DFT results

LaLiTe<sub>2</sub> (R-3m); DFT-r2SCAN; calculated smallest valence-to-conduction band gap at the same k-point 2.346 eV
Br<sub>3</sub>ClGeTl<sub>2</sub> (Immm); DFT-r2SCAN; calculated smallest valence-to-conduction band gap at the same k-point 1.235 eV
BiNbO<sub>4</sub> (Cmc2<sub>1</sub>); WC; calculated smallest valence-to-conduction band gap at the same k-point 2.741 eV [experiment: BiNbO4 (P-1): optical gap = 3.36 eV (at an unstated temperature, by diffuse reflectance, on a polycrystal)]
M'-LuTaO4 (P2/c); DFT-HSE06; calculated smallest valence-to-conduction band gap at the same k-point 6.027 eV
N<sub>6</sub>Zn (C2), at p = 4 GPa; TPSSh; calculated smallest valence-to-conduction band gap at the same k-point 3.899 eV; optical transition energy (median) 6.800 eV
TiMnO4 (P21/c), +2% biaxial strain in the (001) plane, other dimensions held; DFT-HSE06; calculated smallest valence-to-conduction band gap at the same k-point 1.988 eV; max. atomic spin moment m<sub>s</sub> 2.939 μB
CdI2-type NiO<sub>2</sub>; DFT-r2SCAN; calculated smallest valence-to-conduction band gap at the same k-point 1.274 eV
Na2SnBrI3 (I4mm), at 3 GPa; r2SCANh; calculated smallest valence-to-conduction band gap at the same k-point 1.101 eV
C16H22N2O4S (P1), at 2 GPa; HISS; calculated smallest valence-to-conduction band gap at the same k-point 2.365 eV; direction-averaged hole mass m<sub>h</sub> (harmonic mean) 0.982 m_0
C4H4GaI3N2 (P-1), -1.6% biaxial strain in the (001) plane; HSE12s+SOC; calculated smallest valence-to-conduction band gap at the same k-point 3.169 eV
C<sub>22</sub>F<sub>14</sub> (P2<sub>1</sub>/c), biaxially strained by -2% in the (010) plane; HSE12; calculated smallest valence-to-conduction band gap at the same k-point 1.377 eV; direction-averaged hole mass m<sub>h</sub> (harmonic mean) 3.130 m_0 [experiment: C22F14 (P21/c): optical gap = 1.78 eV (film, spectroscopic ellipsometry)]
Ir4P4Se3S (R3); DFT-HSE06; calculated smallest valence-to-conduction band gap at the same k-point 2.876 eV; direction-averaged hole mass m<sub>h</sub> (harmonic mean) 0.417 m_0
orthorhombic Bi2Se3 (Pnma), -0.75% biaxial strain in the (001) plane; GW (G0W0@r2SCAN); calculated smallest valence-to-conduction band gap at the same k-point 1.490 eV [experiment: unstrained Bi2Se3 (rhombohedral tetradymite, R-3m): band gap = 0.22 eV (10 K, luminescence)]
WMoS3Te, sheet, +0.8% biaxial strain in its plane; DFT-PBEsol; calculated smallest valence-to-conduction band gap at the same k-point 1.440 eV
HNbSSe (R3m); HSE06+D3; calculated smallest valence-to-conduction band gap at the same k-point 2.714 eV; direction-averaged hole mass m<sub>h</sub> (harmonic mean) 0.769 m_0
2H delafossite AlCuO<sub>2</sub>; DFT (LDA); calculated smallest valence-to-conduction band gap at the same k-point 2.536 eV